Relaxed structures from a DFT study of Si on S's site in MoS2 (P63/mmc)

They can include metastable forms and reference structures, such as a clean host or a free molecule. Learned potentials proposed many of the starting structures, and made any amorphous part.

A periodic cell (Mo18S35Si, charge -2), relaxed in r2SCAN+rVV10 with forces of up to 0.24 eV/Å left:
54
Lattice="9.5196 0 0 4.7598 8.2442 0 0 0 12.4361" pbc="T T T"
S 1.586 0.917 1.57
S 4.763 0.915 1.57
S 7.938 0.918 1.571
S 3.173 3.66 1.57
S 6.353 3.658 1.569
S 9.523 3.66 1.569
S 4.76 6.415 1.569
S 7.931 6.408 1.572
S 11.11 6.41 1.569
Mo 3.169 1.824 3.127
Mo 6.347 1.825 3.126
Mo 9.518 1.828 3.13
Mo 4.761 4.577 3.115
Mo 7.934 4.568 3.124
Mo 11.103 4.572 3.126
Mo 6.341 7.328 3.124
Mo 9.518 7.321 3.124
Mo 12.692 7.325 3.124
S 1.576 0.922 4.701
S 4.763 0.909 4.682
S 7.947 0.92 4.704
S 9.523 3.646 4.697
S 3.183 3.664 4.677
S 6.345 3.663 4.678
S 4.761 6.407 4.679
S 7.939 6.411 4.677
S 11.107 6.412 4.68
Si 9.521 1.827 7.549
S 3.153 1.828 7.756
S 6.366 1.83 7.751
S 4.757 4.574 7.756
S 7.935 4.565 7.766
S 11.096 4.561 7.759
S 6.336 7.333 7.766
S 9.519 7.324 7.775
S 12.703 7.339 7.753
Mo 1.596 0.912 9.322
Mo 4.769 0.926 9.315
Mo 7.938 0.916 9.319
Mo 3.182 3.667 9.307
Mo 6.342 3.665 9.308
Mo 9.523 3.675 9.323
Mo 4.761 6.403 9.309
Mo 7.932 6.412 9.322
Mo 11.12 6.413 9.316
S 9.521 1.83 10.84
S 3.181 1.838 10.864
S 6.343 1.84 10.867
S 4.755 4.572 10.865
S 7.913 4.572 10.865
S 11.121 4.578 10.865
S 6.331 7.31 10.866
S 9.523 7.326 10.86
S 12.702 7.315 10.868

A periodic cell (Mo18S35Si, atomic moments summing to 1.5 μB), relaxed in r2SCAN+rVV10:
54
Lattice="9.5196 0 0 4.7598 8.2442 0 0 0 12.4361" pbc="T T T"
S 1.591 0.915 1.586
S 4.762 0.917 1.588
S 7.933 0.916 1.587
S 3.176 3.665 1.588
S 6.347 3.664 1.588
S 9.522 3.668 1.585
S 4.761 6.413 1.589
S 7.934 6.413 1.588
S 11.108 6.414 1.589
Mo 3.172 1.83 3.144
Mo 6.344 1.83 3.146
Mo 9.518 1.83 3.135
Mo 4.758 4.577 3.145
Mo 7.93 4.576 3.144
Mo 11.105 4.577 3.144
Mo 6.343 7.325 3.144
Mo 9.518 7.326 3.144
Mo 12.692 7.325 3.146
S 1.581 0.922 4.699
S 4.761 0.916 4.697
S 7.943 0.922 4.7
S 3.176 3.665 4.697
S 6.348 3.665 4.699
S 9.521 3.656 4.698
S 4.762 6.412 4.699
S 7.935 6.413 4.698
S 11.107 6.413 4.697
Si 9.47 1.782 7.607
S 3.171 1.839 7.737
S 6.338 1.827 7.73
S 11.111 4.568 7.742
S 6.34 7.344 7.747
S 12.686 7.326 7.732
S 4.759 4.577 7.752
S 7.942 4.563 7.75
S 9.516 7.324 7.755
Mo 1.625 0.936 9.305
Mo 4.761 0.924 9.302
Mo 7.909 0.91 9.296
Mo 6.351 3.649 9.293
Mo 3.172 3.658 9.302
Mo 9.549 3.691 9.312
Mo 4.753 6.425 9.289
Mo 7.932 6.412 9.3
Mo 11.114 6.409 9.301
S 9.519 1.831 10.817
S 4.768 4.586 10.837
S 3.187 1.84 10.873
S 6.336 1.841 10.864
S 7.929 4.58 10.858
S 11.121 4.587 10.874
S 6.343 7.326 10.853
S 9.517 7.324 10.851
S 12.698 7.315 10.86

A periodic cell (Mo18S35Si, charge -1, atomic moments summing to 0.6 μB), relaxed in r2SCAN+rVV10:
54
Lattice="9.5196 0 0 4.7598 8.2442 0 0 0 12.4361" pbc="T T T"
S 1.593 0.91 1.578
S 4.764 0.912 1.579
S 7.936 0.91 1.578
S 3.177 3.659 1.581
S 6.351 3.658 1.58
S 9.524 3.661 1.577
S 4.764 6.407 1.58
S 7.936 6.407 1.579
S 11.111 6.407 1.579
Mo 3.174 1.823 3.137
Mo 6.349 1.824 3.137
Mo 9.521 1.824 3.13
Mo 4.761 4.571 3.137
Mo 7.934 4.57 3.136
Mo 11.107 4.571 3.137
Mo 6.346 7.321 3.136
Mo 9.521 7.32 3.135
Mo 12.695 7.32 3.136
S 1.582 0.915 4.696
S 4.765 0.91 4.691
S 7.947 0.916 4.697
S 9.524 3.65 4.695
S 3.178 3.658 4.692
S 6.351 3.658 4.691
S 4.764 6.406 4.691
S 7.938 6.407 4.689
S 11.111 6.407 4.691
S 3.161 1.819 7.744
S 6.339 1.821 7.741
Si 9.514 1.823 7.681
S 4.75 4.568 7.744
S 7.919 4.57 7.749
S 11.096 4.567 7.745
S 6.337 7.311 7.748
S 12.685 7.317 7.742
S 9.51 7.316 7.763
Mo 1.608 0.889 9.305
Mo 4.757 0.917 9.309
Mo 7.907 0.896 9.303
Mo 3.173 3.658 9.296
Mo 6.334 3.656 9.297
Mo 9.513 3.69 9.306
Mo 4.753 6.397 9.297
Mo 7.922 6.401 9.313
Mo 11.11 6.402 9.31
S 9.513 1.821 10.817
S 3.175 1.833 10.861
S 6.33 1.834 10.863
S 4.748 4.566 10.854
S 7.902 4.568 10.862
S 11.116 4.571 10.861
S 6.326 7.297 10.862
S 9.512 7.317 10.857
S 12.694 7.303 10.863

A periodic cell (Mo18S35Si, charge +1, atomic moments summing to 0.7 μB), relaxed in r2SCAN+rVV10:
54
Lattice="9.5196 0 0 4.7598 8.2442 0 0 0 12.4361" pbc="T T T"
S 1.595 0.909 1.606
S 4.764 0.914 1.613
S 7.933 0.909 1.607
S 3.178 3.66 1.614
S 6.348 3.66 1.614
S 9.524 3.666 1.605
S 4.763 6.408 1.614
S 7.935 6.409 1.613
S 11.111 6.409 1.614
Mo 9.52 1.826 3.149
Mo 3.171 1.825 3.17
Mo 6.347 1.825 3.17
Mo 4.758 4.572 3.171
Mo 7.932 4.571 3.167
Mo 11.104 4.572 3.168
Mo 6.343 7.323 3.17
Mo 9.519 7.322 3.167
Mo 12.693 7.323 3.171
S 1.573 0.925 4.72
S 4.763 0.915 4.716
S 7.955 0.926 4.721
S 9.522 3.646 4.719
S 3.174 3.662 4.717
S 6.351 3.662 4.718
S 4.763 6.412 4.719
S 7.936 6.411 4.716
S 11.109 6.411 4.716
S 3.173 1.818 7.721
S 6.326 1.819 7.721
Si 9.51 1.815 7.716
S 4.748 4.567 7.735
S 7.912 4.579 7.728
S 11.104 4.579 7.723
S 6.34 7.306 7.726
S 9.509 7.316 7.747
S 12.679 7.31 7.721
Mo 1.632 0.883 9.271
Mo 4.757 0.921 9.284
Mo 7.888 0.889 9.268
Mo 3.169 3.655 9.275
Mo 6.337 3.654 9.273
Mo 9.518 3.721 9.269
Mo 4.753 6.407 9.271
Mo 7.919 6.402 9.286
Mo 11.113 6.404 9.284
S 9.513 1.828 10.747
S 3.174 1.833 10.84
S 6.33 1.837 10.838
S 4.748 4.571 10.82
S 7.907 4.575 10.834
S 11.113 4.576 10.838
S 6.332 7.301 10.834
S 9.511 7.319 10.831
S 12.691 7.306 10.835

A periodic cell (Mo18S35Si, charge +1, atomic moments summing to 0.7 μB), relaxed in r2SCAN+rVV10:
54
Lattice="9.5196 0 0 4.7598 8.2442 0 0 0 12.4361" pbc="T T T"
S 1.599 0.918 1.57
S 4.767 0.923 1.582
S 7.932 0.918 1.573
S 3.178 3.67 1.583
S 6.351 3.669 1.583
S 9.525 3.677 1.57
S 4.765 6.416 1.582
S 7.938 6.417 1.581
S 11.113 6.418 1.584
Mo 3.173 1.833 3.139
Mo 6.351 1.833 3.142
Mo 9.522 1.835 3.113
Mo 4.76 4.581 3.141
Mo 7.935 4.579 3.138
Mo 11.104 4.58 3.142
Mo 6.346 7.332 3.137
Mo 9.52 7.332 3.137
Mo 12.695 7.333 3.141
S 1.572 0.935 4.683
S 4.765 0.924 4.683
S 7.965 0.939 4.688
S 9.524 3.643 4.686
S 3.177 3.669 4.683
S 6.354 3.67 4.684
S 4.766 6.422 4.684
S 7.938 6.42 4.683
S 11.112 6.421 4.684
Si 9.476 1.803 7.535
S 3.168 1.889 7.681
S 6.303 1.884 7.675
S 4.744 4.626 7.691
S 7.918 4.623 7.691
S 11.09 4.621 7.688
S 6.332 7.381 7.686
S 9.498 7.373 7.7
S 12.664 7.372 7.676
Mo 1.607 0.992 9.224
Mo 4.745 0.976 9.245
Mo 7.89 0.983 9.211
Mo 3.157 3.71 9.238
Mo 6.334 3.703 9.232
Mo 9.517 3.731 9.244
Mo 4.74 6.47 9.223
Mo 7.917 6.465 9.242
Mo 11.1 6.461 9.24
S 3.165 1.893 10.807
S 6.322 1.897 10.801
S 9.501 1.881 10.752
S 4.748 4.64 10.779
S 7.915 4.631 10.801
S 11.094 4.632 10.806
S 6.319 7.382 10.787
S 9.501 7.374 10.795
S 12.686 7.377 10.787

A periodic cell (Mo38S75Si, charge -2), relaxed in r2SCAN+rVV10:
114
Lattice="-11.1062 -8.2442 0 1.5866 -13.7404 0 -3.1732 -5.4962 12.4361" pbc="T T T"
S -7.937 -21.068 1.568
S -9.521 -18.324 1.568
S -6.35 -18.323 1.569
S -7.934 -15.576 1.567
S -4.761 -15.572 1.564
S -1.585 -15.571 1.567
S -9.521 -12.826 1.566
S -6.348 -12.826 1.565
S -3.172 -12.823 1.567
S 0.001 -12.824 1.569
S -11.107 -10.075 1.569
S -7.938 -10.075 1.567
S -4.763 -10.078 1.565
S -1.586 -10.078 1.568
S -6.352 -7.328 1.568
S -3.176 -7.329 1.565
S -0.002 -7.333 1.567
S -4.761 -4.58 1.565
S -1.588 -4.581 1.565
Mo -9.521 -20.152 3.13
Mo -6.351 -20.153 3.126
Mo -7.936 -17.408 3.125
Mo -4.76 -17.404 3.121
Mo -9.521 -14.658 3.123
Mo -6.348 -14.657 3.122
Mo -3.173 -14.655 3.123
Mo 0.001 -14.653 3.126
Mo -11.108 -11.91 3.122
Mo -7.935 -11.908 3.123
Mo -4.761 -11.909 3.123
Mo -1.585 -11.909 3.125
Mo -9.521 -9.157 3.126
Mo -6.349 -9.16 3.124
Mo -3.176 -9.16 3.121
Mo 0.001 -9.164 3.125
Mo -4.762 -6.412 3.123
Mo -1.589 -6.413 3.122
Mo -3.174 -3.664 3.123
S -7.944 -21.065 4.698
S -9.521 -18.332 4.697
S -6.346 -18.32 4.683
S -3.175 -18.32 4.679
S -11.107 -15.574 4.681
S -7.936 -15.574 4.681
S -4.76 -15.573 4.679
S -1.588 -15.571 4.681
S -9.522 -12.826 4.679
S -6.349 -12.826 4.679
S -3.174 -12.826 4.681
S 0.007 -12.82 4.697
S -11.107 -10.08 4.683
S -7.935 -10.076 4.682
S -4.762 -10.077 4.679
S -1.59 -10.076 4.682
S -6.349 -7.33 4.682
S -3.176 -7.331 4.679
S -1.588 -4.582 4.679
Si -9.517 -20.15 7.571
S -11.092 -22.882 7.766
S -6.372 -20.149 7.768
S -11.098 -17.425 7.767
S -7.943 -17.423 7.768
S -4.756 -17.399 7.765
S -1.579 -17.4 7.763
S -12.695 -14.664 7.764
S -9.52 -14.67 7.771
S -6.345 -14.659 7.765
S -3.161 -14.648 7.769
S -11.105 -11.915 7.765
S -7.941 -11.909 7.766
S -4.76 -11.902 7.764
S -1.566 -11.904 7.766
S -6.362 -9.153 7.77
S -3.181 -9.157 7.765
S -9.534 -9.141 7.768
S -4.768 -6.407 7.764
Mo -9.52 -23.828 9.32
Mo -11.109 -21.068 9.336
Mo -7.933 -21.07 9.341
Mo -12.704 -18.316 9.319
Mo -9.521 -18.318 9.339
Mo -6.34 -18.315 9.32
Mo -3.17 -18.316 9.319
Mo -11.113 -15.578 9.325
Mo -7.928 -15.576 9.325
Mo -4.753 -15.568 9.319
Mo -1.58 -15.574 9.323
Mo -12.693 -12.831 9.319
Mo -9.522 -12.834 9.322
Mo -6.348 -12.824 9.318
Mo -3.175 -12.817 9.323
Mo -7.941 -10.081 9.326
Mo -4.769 -10.071 9.32
Mo -6.352 -7.321 9.325
Mo -3.181 -7.326 9.319
S -11.096 -22.914 10.882
S -7.943 -22.917 10.884
S -9.521 -20.152 10.87
S -12.704 -20.135 10.882
S -6.338 -20.134 10.885
S -11.127 -17.405 10.884
S -7.914 -17.403 10.884
S -4.752 -17.397 10.876
S -1.583 -17.405 10.874
S -12.699 -14.66 10.876
S -9.52 -14.666 10.876
S -6.34 -14.654 10.874
S -3.166 -14.65 10.874
S -11.107 -11.918 10.877
S -7.936 -11.915 10.876
S -4.765 -11.903 10.874
S -6.356 -9.156 10.875
S -3.184 -9.155 10.876
S -4.763 -6.406 10.876

A periodic cell (Mo38S75Si, atomic moments summing to 1.5 μB), relaxed in r2SCAN+rVV10 with forces of up to 0.15 eV/Å left:
114
Lattice="-11.1062 -8.2442 0 1.5866 -13.7404 0 -3.1732 -5.4962 12.4361" pbc="T T T"
S -7.934 -21.07 1.548
S -9.521 -18.321 1.547
S -6.348 -18.322 1.546
S -7.933 -15.575 1.545
S -4.761 -15.573 1.543
S -1.585 -15.572 1.546
S -9.522 -12.826 1.547
S -6.348 -12.826 1.544
S -3.172 -12.824 1.546
S -0.002 -12.826 1.549
S -11.107 -10.077 1.549
S -7.936 -10.077 1.547
S -4.762 -10.077 1.545
S -1.587 -10.078 1.548
S -6.349 -7.329 1.546
S -3.174 -7.33 1.546
S -0.001 -7.331 1.547
S -4.761 -4.581 1.544
S -1.587 -4.581 1.546
Mo -9.521 -20.153 3.1
Mo -6.348 -20.153 3.103
Mo -7.933 -17.406 3.101
Mo -4.761 -17.404 3.099
Mo -9.521 -14.658 3.101
Mo -6.347 -14.657 3.099
Mo -3.174 -14.657 3.099
Mo 0 -14.657 3.105
Mo -11.108 -11.91 3.103
Mo -7.934 -11.909 3.1
Mo -4.761 -11.909 3.099
Mo -1.588 -11.908 3.104
Mo -9.521 -9.161 3.104
Mo -6.349 -9.161 3.101
Mo -3.175 -9.161 3.101
Mo -0.002 -9.162 3.103
Mo -4.762 -6.413 3.1
Mo -1.588 -6.413 3.101
Mo -3.174 -3.665 3.1
S -7.938 -21.065 4.661
S -9.52 -18.325 4.659
S -6.346 -18.32 4.656
S -3.175 -18.321 4.654
S -11.108 -15.573 4.657
S -7.933 -15.573 4.655
S -4.76 -15.573 4.654
S -1.589 -15.574 4.656
S -9.52 -12.827 4.656
S -6.347 -12.826 4.654
S -3.176 -12.826 4.656
S 0.004 -12.821 4.662
S -11.107 -10.079 4.659
S -7.934 -10.078 4.657
S -4.762 -10.077 4.655
S -1.59 -10.076 4.658
S -6.348 -7.329 4.656
S -3.176 -7.329 4.655
S -1.589 -4.581 4.656
Si -9.53 -20.182 7.697
S -11.107 -22.897 7.763
S -6.346 -20.15 7.759
S -11.106 -17.424 7.768
S -7.93 -17.418 7.767
S -4.755 -17.403 7.767
S -1.586 -17.404 7.762
S -12.695 -14.662 7.76
S -9.518 -14.667 7.764
S -6.343 -14.66 7.764
S -3.17 -14.654 7.771
S -11.108 -11.916 7.761
S -7.937 -11.911 7.761
S -4.763 -11.907 7.765
S -1.593 -11.909 7.762
S -9.529 -9.15 7.761
S -6.353 -9.159 7.765
S -3.182 -9.162 7.766
S -4.762 -6.41 7.763
Mo -9.522 -23.827 9.313
Mo -11.144 -21.084 9.334
Mo -7.897 -21.08 9.332
Mo -12.707 -18.326 9.318
Mo -9.516 -18.287 9.336
Mo -6.337 -18.324 9.321
Mo -3.169 -18.32 9.317
Mo -11.112 -15.578 9.316
Mo -7.927 -15.576 9.318
Mo -4.757 -15.57 9.32
Mo -1.585 -15.579 9.323
Mo -12.694 -12.831 9.314
Mo -9.521 -12.833 9.313
Mo -6.349 -12.826 9.315
Mo -3.182 -12.819 9.325
Mo -7.94 -10.081 9.317
Mo -4.769 -10.075 9.318
Mo -6.344 -7.324 9.321
Mo -3.177 -7.326 9.314
S -9.521 -20.154 10.834
S -11.101 -22.925 10.881
S -7.939 -22.922 10.877
S -12.718 -20.134 10.886
S -6.325 -20.138 10.887
S -11.128 -17.4 10.879
S -7.911 -17.398 10.884
S -4.753 -17.401 10.872
S -1.584 -17.41 10.873
S -12.695 -14.659 10.868
S -9.52 -14.663 10.867
S -6.346 -14.654 10.871
S -3.172 -14.655 10.874
S -11.106 -11.918 10.866
S -7.938 -11.914 10.868
S -4.773 -11.906 10.873
S -6.356 -9.159 10.87
S -3.184 -9.156 10.868
S -4.756 -6.41 10.872

A periodic cell (Mo38S75Si, charge -1, atomic moments summing to 0.6 μB), relaxed in r2SCAN+rVV10 with forces of up to 0.12 eV/Å left:
114
Lattice="-11.1062 -8.2442 0 1.5866 -13.7404 0 -3.1732 -5.4962 12.4361" pbc="T T T"
S -7.932 -21.069 1.567
S -9.52 -18.319 1.566
S -6.347 -18.321 1.567
S -7.933 -15.574 1.565
S -4.76 -15.572 1.564
S -1.586 -15.572 1.566
S -9.52 -12.825 1.564
S -6.347 -12.825 1.563
S -3.173 -12.824 1.566
S -0.002 -12.825 1.567
S -11.107 -10.076 1.567
S -7.935 -10.076 1.566
S -4.762 -10.076 1.565
S -1.587 -10.077 1.567
S -6.349 -7.328 1.566
S -3.174 -7.329 1.565
S -0.001 -7.33 1.565
S -4.76 -4.58 1.564
S -1.587 -4.581 1.564
Mo -9.519 -20.151 3.121
Mo -6.347 -20.15 3.126
Mo -7.932 -17.404 3.125
Mo -4.759 -17.402 3.123
Mo -9.519 -14.656 3.122
Mo -6.346 -14.655 3.122
Mo -3.172 -14.655 3.123
Mo 0.002 -14.655 3.126
Mo -11.105 -11.909 3.123
Mo -7.933 -11.908 3.122
Mo -4.76 -11.907 3.122
Mo -1.586 -11.906 3.126
Mo -9.52 -9.159 3.126
Mo -6.347 -9.159 3.123
Mo -3.174 -9.159 3.123
Mo 0 -9.16 3.126
Mo -4.76 -6.41 3.122
Mo -1.586 -6.412 3.122
Mo -3.172 -3.663 3.122
S -7.94 -21.065 4.686
S -9.52 -18.328 4.686
S -6.345 -18.319 4.682
S -3.173 -18.32 4.68
S -11.107 -15.572 4.68
S -7.933 -15.572 4.681
S -4.76 -15.572 4.68
S -1.588 -15.573 4.681
S -9.52 -12.826 4.68
S -6.347 -12.825 4.68
S -3.175 -12.825 4.681
S 0.006 -12.821 4.687
S -11.107 -10.079 4.682
S -7.933 -10.078 4.681
S -4.761 -10.077 4.681
S -1.589 -10.076 4.682
S -6.347 -7.329 4.681
S -3.174 -7.328 4.68
S -1.587 -4.581 4.68
S -11.11 -22.908 7.745
Si -9.529 -20.155 7.69
S -6.358 -20.151 7.746
S -11.121 -17.413 7.747
S -7.938 -17.411 7.747
S -4.758 -17.401 7.749
S -1.59 -17.409 7.749
S -12.705 -14.666 7.749
S -1.598 -11.906 7.745
S -9.535 -9.166 7.747
S -4.772 -6.411 7.749
S -9.529 -14.671 7.755
S -6.351 -14.66 7.751
S -3.174 -14.654 7.753
S -11.115 -11.926 7.75
S -7.947 -11.917 7.752
S -4.773 -11.906 7.751
S -6.367 -9.159 7.755
S -3.195 -9.159 7.75
Mo -9.529 -23.841 9.303
Mo -11.153 -21.093 9.31
Mo -7.91 -21.091 9.313
Mo -12.719 -18.316 9.303
Mo -9.529 -18.288 9.313
Mo -6.341 -18.317 9.302
Mo -3.177 -18.323 9.307
Mo -11.125 -15.58 9.312
Mo -7.933 -15.578 9.31
Mo -4.761 -15.572 9.306
Mo -1.592 -15.583 9.309
Mo -12.704 -12.838 9.307
Mo -9.531 -12.842 9.309
Mo -6.358 -12.829 9.307
Mo -3.19 -12.821 9.309
Mo -7.95 -10.091 9.311
Mo -4.781 -10.076 9.308
Mo -6.354 -7.325 9.31
Mo -3.19 -7.33 9.307
S -9.531 -20.157 10.819
S -11.107 -22.924 10.867
S -7.951 -22.925 10.869
S -12.718 -20.139 10.868
S -6.342 -20.138 10.868
S -11.137 -17.406 10.87
S -7.919 -17.404 10.868
S -4.759 -17.401 10.864
S -1.591 -17.41 10.865
S -12.707 -14.663 10.866
S -9.528 -14.671 10.863
S -6.348 -14.658 10.864
S -3.174 -14.654 10.861
S -11.116 -11.924 10.864
S -7.945 -11.92 10.865
S -4.775 -11.906 10.864
S -6.366 -9.159 10.862
S -3.194 -9.16 10.864
S -4.769 -6.41 10.865

A periodic cell (Mo18S35Si, charge +1, net moment 1 μB), relaxed in HSE06:
54
Lattice="9.5196 0 0 4.7598 8.2442 0 0 0 12.4361" pbc="T T T"
S 1.594 0.908 1.62
S 4.763 0.915 1.627
S 7.932 0.909 1.621
S 3.175 3.659 1.627
S 6.348 3.66 1.628
S 9.522 3.666 1.619
S 4.762 6.408 1.628
S 7.933 6.408 1.627
S 11.111 6.409 1.627
Mo 9.519 1.825 3.14
Mo 3.169 1.823 3.162
Mo 6.347 1.823 3.162
Mo 4.755 4.571 3.162
Mo 7.931 4.57 3.159
Mo 11.102 4.571 3.16
Mo 6.342 7.322 3.162
Mo 9.518 7.321 3.156
Mo 12.692 7.324 3.163
S 1.57 0.925 4.694
S 4.762 0.912 4.687
S 7.957 0.926 4.695
S 9.521 3.642 4.693
S 3.172 3.66 4.689
S 6.35 3.66 4.689
S 4.762 6.41 4.69
S 7.936 6.41 4.687
S 11.108 6.41 4.687
S 3.183 1.82 7.745
S 6.319 1.82 7.744
S 7.908 4.592 7.745
S 11.109 4.59 7.744
S 6.347 7.297 7.744
S 12.675 7.303 7.743
Si 9.514 1.819 7.826
S 4.75 4.571 7.759
S 9.509 7.317 7.775
Mo 1.662 0.863 9.281
Mo 4.759 0.924 9.291
Mo 7.86 0.872 9.279
Mo 3.169 3.659 9.28
Mo 6.342 3.657 9.279
Mo 9.516 3.753 9.277
Mo 4.755 6.41 9.279
Mo 7.915 6.4 9.295
Mo 11.117 6.403 9.291
S 9.515 1.828 10.699
S 3.182 1.838 10.826
S 6.324 1.839 10.826
S 4.75 4.57 10.803
S 7.902 4.579 10.824
S 11.119 4.579 10.825
S 6.332 7.293 10.825
S 9.511 7.318 10.812
S 12.691 7.298 10.825

A periodic cell (Mo18S35Si, net moment 2 μB), relaxed in HSE06:
54
Lattice="9.5196 0 0 4.7598 8.2442 0 0 0 12.4361" pbc="T T T"
S 1.589 0.915 1.604
S 4.761 0.917 1.607
S 7.932 0.915 1.605
S 3.175 3.664 1.607
S 6.347 3.664 1.607
S 9.521 3.667 1.603
S 4.761 6.413 1.607
S 7.933 6.412 1.607
S 11.108 6.413 1.608
Mo 3.17 1.829 3.142
Mo 6.344 1.829 3.143
Mo 9.517 1.829 3.133
Mo 4.757 4.577 3.142
Mo 7.93 4.575 3.141
Mo 11.103 4.576 3.141
Mo 6.343 7.325 3.141
Mo 9.517 7.325 3.14
Mo 12.691 7.325 3.143
S 1.58 0.921 4.675
S 4.76 0.916 4.673
S 7.943 0.921 4.677
S 3.175 3.664 4.673
S 6.347 3.665 4.674
S 9.521 3.655 4.675
S 4.761 6.412 4.674
S 7.934 6.413 4.673
S 11.107 6.412 4.673
Si 9.465 1.773 7.635
S 3.173 1.841 7.76
S 6.337 1.829 7.752
S 4.761 4.578 7.775
S 7.944 4.563 7.773
S 11.112 4.567 7.766
S 6.343 7.345 7.769
S 9.517 7.324 7.778
S 12.686 7.326 7.754
Mo 1.631 0.935 9.311
Mo 4.763 0.926 9.304
Mo 7.903 0.909 9.303
Mo 3.175 3.66 9.304
Mo 6.353 3.651 9.295
Mo 9.549 3.697 9.32
Mo 4.755 6.425 9.29
Mo 7.933 6.413 9.302
Mo 11.116 6.409 9.303
S 6.333 1.845 10.847
S 9.52 1.832 10.797
S 4.769 4.588 10.817
S 7.929 4.582 10.841
S 6.343 7.326 10.835
S 9.518 7.324 10.83
S 12.701 7.312 10.842
S 3.19 1.842 10.855
S 11.123 4.588 10.856

A periodic cell (Mo18S35Si), relaxed in HSE06 with forces of up to 0.11 eV/Å left:
54
Lattice="9.5196 0 0 4.7598 8.2442 0 0 0 12.4361" pbc="T T T"
S 1.592 0.911 1.62
S 4.761 0.918 1.626
S 7.927 0.911 1.621
S 3.172 3.662 1.627
S 6.345 3.661 1.627
S 9.519 3.67 1.618
S 4.758 6.409 1.628
S 7.931 6.411 1.625
S 11.108 6.411 1.626
Mo 9.517 1.829 3.142
Mo 3.167 1.827 3.165
Mo 6.346 1.827 3.166
Mo 4.754 4.573 3.166
Mo 7.93 4.573 3.162
Mo 11.1 4.575 3.164
Mo 6.34 7.325 3.163
Mo 9.516 7.325 3.159
Mo 12.69 7.326 3.166
S 1.566 0.927 4.697
S 4.76 0.915 4.691
S 7.957 0.929 4.7
S 9.519 3.644 4.697
S 3.17 3.662 4.694
S 6.348 3.662 4.693
S 4.76 6.412 4.693
S 7.933 6.412 4.69
S 11.105 6.412 4.691
S 3.191 1.831 7.741
S 6.329 1.832 7.741
S 4.761 4.58 7.74
S 7.914 4.599 7.742
S 11.117 4.596 7.741
S 6.354 7.301 7.74
S 12.686 7.31 7.74
Si 9.527 1.831 7.781
S 9.519 7.328 7.766
Mo 1.642 0.882 9.267
Mo 4.767 0.934 9.29
Mo 7.9 0.895 9.265
Mo 3.184 3.67 9.268
Mo 6.341 3.668 9.27
Mo 9.52 3.736 9.266
Mo 4.762 6.406 9.27
Mo 7.928 6.411 9.291
Mo 11.125 6.412 9.289
S 9.526 1.837 10.744
S 3.184 1.848 10.817
S 6.341 1.85 10.819
S 4.758 4.577 10.808
S 7.909 4.581 10.819
S 11.128 4.582 10.817
S 6.334 7.305 10.819
S 9.519 7.327 10.816
S 12.709 7.312 10.819

A periodic cell (Mo18S35Si, charge -1, net moment 1 μB), relaxed in HSE06:
54
Lattice="9.5196 0 0 4.7598 8.2442 0 0 0 12.4361" pbc="T T T"
S 1.591 0.91 1.597
S 4.764 0.912 1.599
S 7.936 0.91 1.597
S 3.176 3.658 1.6
S 6.35 3.658 1.599
S 9.523 3.66 1.596
S 4.763 6.406 1.599
S 7.935 6.406 1.598
S 11.111 6.406 1.598
Mo 3.172 1.822 3.135
Mo 6.348 1.823 3.134
Mo 9.52 1.823 3.129
Mo 4.76 4.571 3.134
Mo 7.933 4.569 3.134
Mo 11.105 4.57 3.134
Mo 6.345 7.32 3.134
Mo 9.52 7.319 3.132
Mo 12.693 7.32 3.134
S 1.583 0.914 4.672
S 4.764 0.91 4.667
S 7.945 0.914 4.673
S 3.177 3.658 4.668
S 6.35 3.658 4.668
S 9.523 3.65 4.672
S 4.763 6.406 4.668
S 7.937 6.407 4.665
S 11.11 6.407 4.667
Si 9.515 1.823 7.718
S 3.162 1.819 7.765
S 6.341 1.82 7.762
S 4.751 4.569 7.765
S 7.921 4.571 7.771
S 11.096 4.568 7.767
S 6.338 7.313 7.769
S 9.51 7.316 7.787
S 12.686 7.319 7.763
Mo 1.617 0.886 9.314
Mo 4.758 0.918 9.309
Mo 7.902 0.893 9.312
Mo 3.173 3.658 9.295
Mo 6.335 3.657 9.297
Mo 9.514 3.699 9.315
Mo 4.753 6.398 9.297
Mo 7.922 6.401 9.313
Mo 11.112 6.403 9.31
S 3.18 1.837 10.843
S 6.328 1.837 10.845
S 9.515 1.823 10.798
S 4.749 4.566 10.831
S 7.899 4.57 10.844
S 11.121 4.573 10.843
S 6.326 7.294 10.844
S 9.513 7.317 10.834
S 12.696 7.299 10.845

A periodic cell (Mo18S35Si, charge +1, net moment 1 μB), relaxed in DD-RSH-CAM with forces of up to 0.22 eV/Å left:
54
Lattice="9.5196 0 0 4.7598 8.2442 0 0 0 12.4361" pbc="T T T"
S 1.594 0.908 1.626
S 4.763 0.914 1.634
S 7.932 0.909 1.627
S 3.176 3.659 1.635
S 6.347 3.66 1.635
S 9.523 3.665 1.625
S 4.763 6.408 1.635
S 7.934 6.408 1.634
S 11.111 6.409 1.635
Mo 9.519 1.825 3.146
Mo 3.169 1.823 3.169
Mo 6.347 1.823 3.168
Mo 4.756 4.571 3.169
Mo 7.931 4.57 3.165
Mo 11.101 4.571 3.166
Mo 6.342 7.323 3.168
Mo 9.517 7.321 3.164
Mo 12.692 7.324 3.169
S 1.57 0.925 4.699
S 4.762 0.914 4.693
S 7.957 0.927 4.7
S 9.521 3.642 4.698
S 3.172 3.66 4.694
S 6.351 3.661 4.694
S 4.762 6.411 4.695
S 7.936 6.41 4.692
S 11.108 6.41 4.693
S 3.177 1.82 7.743
S 6.323 1.821 7.741
S 7.91 4.585 7.747
S 11.107 4.583 7.743
S 6.343 7.301 7.745
S 12.679 7.307 7.741
Si 9.512 1.816 7.763
S 4.749 4.568 7.755
S 9.51 7.317 7.768
Mo 1.646 0.873 9.275
Mo 4.759 0.922 9.286
Mo 7.876 0.881 9.271
Mo 3.17 3.657 9.277
Mo 6.339 3.657 9.275
Mo 9.517 3.736 9.272
Mo 4.755 6.407 9.274
Mo 7.921 6.404 9.289
Mo 11.115 6.405 9.285
S 9.514 1.828 10.712
S 3.178 1.837 10.819
S 6.327 1.84 10.819
S 4.749 4.57 10.8
S 7.904 4.578 10.816
S 11.116 4.578 10.818
S 6.332 7.296 10.816
S 9.512 7.32 10.809
S 12.693 7.301 10.816
